Simulation summary

* ordered SnZnS1.5Se0.5 (P3m1): HSE (remark: without LO-TO splitting) highest optical phonon frequency at Γ 312 cm^-1
* elemental gallium (Cmcm), at 3 GPa: HSE (remark: doubtful: it relaxed to a cell whose proportions differ from the given one's by over 8%; without LO-TO splitting) highest optical phonon frequency at Γ 207 cm^-1; vs lab value: Ga (Cmce) at ambient pressure: highest zone-centre phonon 246 cm⁻¹ (Raman scattering)